{"compound": "ordered Ba0.25Sr0.75InAs", "space_group": "No. 107", "method": "HISS", "calculated energy gap [eV]": 0.00}
{"compound": "BaPt2CuAgAu", "space_group": "Cccm", "system": "1 + 1 superlattice", "method": "AM05", "remark": "doubtful: it includes the strain energy of another functional's geometry", "formation energy [eV/atom]": -0.28}
{"compound": "ordered MgS0.5Se0.25Te0.25", "space_group": "No. 115", "method": "HSE", "calculated energy gap [eV]": 2.48}
{"compound": "ZnCd5SeSTe4", "space_group": "No. 156", "system": "1 + 1 superlattice", "method": "MS2", "remark": "doubtful: it includes the strain energy of another functional's geometry", "formation energy [eV/atom]": -0.44}
{"compound": "ordered Nb3Te0.5S0.5", "space_group": "No. 200", "system": "1 + 1 superlattice", "method": "HSE", "formation energy [eV/atom]": -0.24}
{"compound": "TiGaRuIr", "space_group": "No. 156", "system": "3 + 3 superlattice", "method": "GGA-PBEsol", "average volume per atom [Å^3/atom]": 13.9}
{"compound": "ordered SrNiCuSi0.5Ge0.5", "space_group": "No. 156", "system": "1 + 1 superlattice", "method": "r²SCAN", "electronic density of states near the Fermi level (within about 0.4 eV) [states/eV per atom]": 0.447}
{"compound": "RuAl2", "space_group": "No. 62", "method": "DFT-LDA", "remark": "doubtful: it includes the strain energy of another functional's geometry", "formation energy [eV/atom]": -0.60}
{"compound": "zinc(II) selenide", "space_group": "No. 225", "method": "r²SCAN", "electronic density of states near the Fermi level (within about 0.4 eV) [states/eV per atom]": 0.294}
{"compound": "ordered CdSe0.25Te0.75", "space_group": "No. 160", "method": "DFT-LDA", "calculated energy gap [eV]": 0.16}
{"compound": "LaCuAuGaGe", "space_group": "No. 44", "system": "1 + 1 superlattice", "method": "r²SCAN", "average volume per atom [Å^3/atom]": 19.6}
{"compound": "CoFe3PdNi", "space_group": "No. 6", "method": "PET-OMat-S (machine-learned potential)", "average volume per atom [Å^3/atom]": 12.2}
{"compound": "Ba4Sr6PdPt", "space_group": "No. 59", "system": "2 + 2 superlattice", "method": "GGA-PBEsol", "electronic density of states near the Fermi level (within about 0.4 eV) [states/eV per atom]": 1.023}
{"compound": "LuScNi2Al4", "space_group": "No. 12", "system": "2 + 2 superlattice", "method": "SevenNet-l3i5 (machine-learned potential)", "formation energy [eV/atom]": -0.67}
{"compound": "MoWB", "space_group": "No. 125", "system": "2 + 2 superlattice", "method": "GGA-PBEsol", "average volume per atom [Å^3/atom]": 12.0}
{"compound": "ordered Ba0.5Sr0.5Mg2CuIn", "space_group": "No. 99", "system": "2 + 2 superlattice", "method": "vdW-DF2", "electronic density of states near the Fermi level (within about 0.4 eV) [states/eV per atom]": 0.667}
{"compound": "MnAl2Ge", "space_group": "No. 194", "method": "PET-OMat-S (machine-learned potential)", "formation energy [eV/atom]": -0.15}
{"compound": "germanium(IV) sulfide", "space_group": "No. 137", "method": "DFT-LDA", "average volume per atom [Å^3/atom]": 20.7, "lab value": "GeS2 (I-42d): volume 22.88 Å³/atom (diffraction)"}
{"compound": "TiNi4", "space_group": "No. 166", "method": "HSE", "remark": "doubtful: the cell isn't fully relaxed", "average volume per atom [Å^3/atom]": 12.3}
{"compound": "TaTiSi4", "space_group": "No. 13", "system": "2 + 2 superlattice", "method": "GGA-PBEsol", "bulk modulus B [GPa]": 174}
{"compound": "CdAlPd2", "space_group": "No. 225", "method": "MS-B86bl", "electronic density of states near the Fermi level (within about 0.4 eV) [states/eV per atom]": 0.369}
{"compound": "LiCo2Si", "space_group": "No. 225", "method": "DFT-LDA", "Poisson's ratio (Hill)": 0.236, "longitudinal wave velocity of the polycrystalline aggregate [km s⁻¹]": 7.588, "aggregate shear-wave velocity VS [km s⁻¹]": 4.462, "ΘD (elastic) [K]": 692.4}
{"compound": "CoNi", "space_group": "P4/nmm", "system": "2 + 2 superlattice", "method": "DFT-LDA", "total magnetic moment per atom [Bohr magnetons per atom]": 1.06, "lab value": "Co0.5Ni0.5 (alloy, fcc, Fm-3m): saturation moment per atom 1.173 μB (298 K)"}
{"compound": "PtRhCo8", "space_group": "No. 11", "system": "2 + 2 superlattice", "method": "SOGGA", "electronic density of states near the Fermi level (within about 0.4 eV) [states/eV per atom]": 1.228, "spin polarisation of the electronic states near the Fermi level [%]": -46.99, "largest local magnetic moment (spin contribution) [μB]": 1.717}
{"compound": "Fe2InS2", "space_group": "No. 139", "method": "MS-PBEl", "average volume per atom [Å^3/atom]": 17.2}
{"compound": "NiAgIn4", "space_group": "No. 125", "system": "1 + 1 superlattice", "method": "GGA-PBEsol", "calculated energy gap [eV]": 0.00}
{"compound": "ordered TiSi0.5Ge0.5", "space_group": "No. 26", "system": "1 + 1 superlattice", "method": "SCAN", "remark": "doubtful: it includes the strain energy of another functional's geometry", "formation energy [eV/atom]": -0.71}
{"compound": "barium disilicide", "space_group": "No. 191", "method": "HSE", "average volume per atom [Å^3/atom]": 24.6, "lab value": "volume 26.87 Å³/atom (diffraction)"}
{"compound": "SnBiTe3", "space_group": "P21/m", "method": "r2SCAN+rVV10", "formation energy [eV/atom]": -0.23}
{"compound": "ordered Na2Si0.5Ge0.5O3", "space_group": "No. 8", "system": "1 + 1 superlattice", "method": "r²SCAN", "hole effective mass mh* harmonically averaged over directions [mₑ]": 3.877}
{"compound": "rocksalt cadmium selenide", "method": "DFT-LDA", "electronic density of states near the Fermi level (within about 0.4 eV) [states/eV per atom]": 0.320}
{"compound": "MoCoNi2", "space_group": "No. 123", "method": "PET-OMat-S (machine-learned potential)", "bulk modulus B [GPa]": 230}